Computed values

Calculations on Ti2HfO6 [P-1, No. 2] with r2SCAN+rVV10 yield a mean atomic volume of 12.2 Å^3/atom.
With r2SCAN, we obtain for K2NiF4-type calcium orthosilicate a mean atomic volume of 10.6 Å^3/atom. When Ca2SiO4 (P21/c) is measured, the volume is 12.32 Å³/atom (diffraction).
With r2SCAN+rVV10, we obtain for CdMg2S3 [Cmc21, No. 36] a mean atomic volume of 23.2 Å^3/atom.
Calculations on ScTi2Tc4 [R-3m] with r2SCAN yield a mean atomic volume of 15.3 Å^3/atom.
With r2SCAN+rVV10, we obtain for Ge3Ir2Te3 [R-3, No. 148] a mean atomic volume of 22.6 Å^3/atom.
With r2SCAN, we obtain for Pt2Ni2Co [R-3m, No. 166] a mean atomic volume of 12.8 Å^3/atom.
With r2SCAN+rVV10, we obtain for Ag2Th5Sb [I4/mcm, No. 140] a mean atomic volume of 28.4 Å^3/atom.
Calculations on BiCs3S4 [Pnma, No. 62] with r2SCAN+rVV10 yield a mean atomic volume of 36.6 Å^3/atom.
Calculations on NbRb3TeS3 [Pnma, No. 62] with r2SCAN+rVV10 yield a mean atomic volume of 34.4 Å^3/atom.
With r2SCAN, we obtain for Hf2Sc3N5 [I4/mmm, No. 139] a mean atomic volume of 11.4 Å^3/atom.
With r2SCAN, we obtain for Zr4BaN6 [Cmcm, No. 63] a mean atomic volume of 13.9 Å^3/atom.
With optB86b-vdW, we obtain for BiBe [Pmma, No. 51] a mean atomic volume of 21.9 Å^3/atom.
Calculations on Zn3SiP2Br4 [P-4m2] with r2SCAN+rVV10 yield a mean atomic volume of 24.3 Å^3/atom.
Calculations on LaBiHfO6 [P312] with r2SCAN yield a mean atomic volume of 15.1 Å^3/atom.
With r2SCAN+rVV10, we obtain for B14As3P11 [C2] a mean atomic volume of 12.0 Å^3/atom.
With r2SCAN, we obtain for ZnMg3O4 [Pm-3m, No. 221] a mean atomic volume of 9.4 Å^3/atom.
With r2SCAN, we obtain for BeNdSiBN4 [P31c, No. 159] a mean atomic volume of 10.9 Å^3/atom.
With r2SCAN+U, we obtain for Bi3YO6 [P2/c, No. 13] a mean atomic volume of 17.2 Å^3/atom.
With r2SCAN, we obtain for Zn3Be12Cu8Ti2Sc4 [I4/mmm, No. 139] a mean atomic volume of 12.1 Å^3/atom.
With r2SCAN, we obtain for beryllium monosulfide [P42/mnm, No. 136] a mean atomic volume of 15.2 Å^3/atom.
With r2SCAN+U, we obtain for V4AlMg4LiO10 [P-1, No. 2] a mean atomic volume of 9.4 Å^3/atom.
Calculations on Lu10Li10O19 [P21/m, No. 11] with r2SCAN yield a mean atomic volume of 12.0 Å^3/atom.
With r2SCAN+rVV10, we obtain for W5Li2S12 [P2, No. 3] a mean atomic volume of 21.9 Å^3/atom.
With r2SCAN+rVV10, we obtain for Al2HgSiAs4 [I-4, No. 82] a mean atomic volume of 23.2 Å^3/atom.